Simulation summary

At the HSE06 level, K2CuAuBr6 (space group I4/mmm) (on the lattice of K2CuAuCl6) shows a theoretical VBM–CBM gap of 0.0 eV.

In experiments on unstrained Mn4N (Pm-3m), the ordered moment is 3.7 μB (for Mn, 300 K, corner Mn site, neutron diffraction). According to LDA, tetramanganese nitride (Mn4N) (space group Pm-3m) (-1.6% uniaxial strain along [111]) has a density of electronic states g(E) within roughly 0.2 eV on either side of the Fermi level of 0.915 states/eV per atom, a spin polarisation of the electronic states near the Fermi level of 53.88 %, a largest local spin magnetic moment μ_spin of 2.581 μB, a strain energy E_s of 3.216 meV per atom and a longitudinal stress in uniaxial tension (+) or compression (−) of -6.733 GPa.

According to PBEsol, UPd2Ga2 (space group I4/mmm) has a theoretical density of 11.20 g/cc, an avg. NN distance r_NN of 2.608 Å, a cell length a of 4.003 Å, a c of 10.93 Å and an average of the 5 shortest interatomic distances from the Ga site of 2.493 Å.

According to r2SCAN0+SOC, sodium hexafluorotantalate (NaTaF6) (space group P4_2/mcm) has a mean atomic volume of 14 Å3/atom.

According to PET-MAD-S 1.6 (machine-learned potential), Cs2TeAt6 (space group I4/mmm) (remark: without LO-TO splitting) has a highest phonon wavenumber at q = 0 (without LO–TO splitting) of 130 1/cm.

At the CHGNet 0.3.0 (machine-learned potential) level, SrPd4O8 (space group R-3m) shows a mean atomic volume of 15 Å3/atom.

At the r2SCAN level, Au8Ag3 (space group C2/m) (+3% biaxial strain in the (001) plane, other dimensions held) shows a density of electronic states g(E) within roughly 0.4 eV on either side of the Fermi level of 0.258 states/eV per atom, a strain energy E_s of 25.55 meV per atom and a mean biaxial stress (tension positive) of 7.074 GPa.

According to GAM, Zr6NiIn2 (space group P-62m) has a density of electronic states g(E) within roughly 0.2 eV on either side of the Fermi level of 1.240 states/eV per atom.

According to LDA, Zn6NPBi2 (space group Fm-3m) (remark: doubtful) has a density of electronic states g(E) within roughly 0.2 eV on either side of the Fermi level of 0.475 states/eV per atom.

At the HSE06+D3(BJ) level, sulfur (S) (space group C2/c) shows a theoretical min. direct gap of 2.980 eV.

Measurements on C14H16Cl2N2O6 (P-1) find a volume of 9.91 Å³/atom (180 K, diffraction). At the HSE06+D3 level, C14H16Cl2N2O6 (space group P-1) (remark: doubtful: it relaxed to a cell whose proportions differ from the given one's by over 8%) shows a mean atomic volume of 10 Å3/atom.

According to MACE-MPA-0 (machine-learned potential), YNi3Si2 (space group P6/mmm) has an arithmetic mean of the Voigt and Reuss shear moduli of 85.88 GPa, an aggregate Young's modulus Y (VRH) of 214.4 GPa, a single-crystal elastic constant C11 of 237.9 GPa, a single-crystal elastic constant C12 of 83.99 GPa, a single-crystal elastic constant C13 of 89.20 GPa and a single-crystal elastic constant C33 of 282.8 GPa.